First-principles data

formula; symmetry; case; method; volume [Å³ per atom]; measured
Bi4 Cl4 O1 S1 Se2; Cm, #8; +1.5% axial strain in the [001] direction; rVV10; 27.4; -
Br6 Ge1 Rb1 Sc1; P312, #149; -; vdW-DF-cx; 35.1; -
calcium sulfate; I41/amd, #141; -; PET-OMat-S (machine-learned potential); 12.9; CaSO4 (Cmcm): volume 12.72 Å³/atom (diffraction)
Ni6InSb; P-6m2; -; DFT-PBEsol; 12.4; -
Ag1 Au2 Sb2 Sn1; P-4m2, #115; -; DFT-PBEsol; 23.7; -
Te4 Zr1; P4/mcc, #124; -; DFT-PBEsol; 30.0; -
Ag1 Cd1 Cu1 S4 Sn1; I-4, #82; -; DFT-r2SCAN; 22.8; -
S4 Se2 Sn2 Zr1; P3m1, #156; -; DFT (LDA); 22.4; -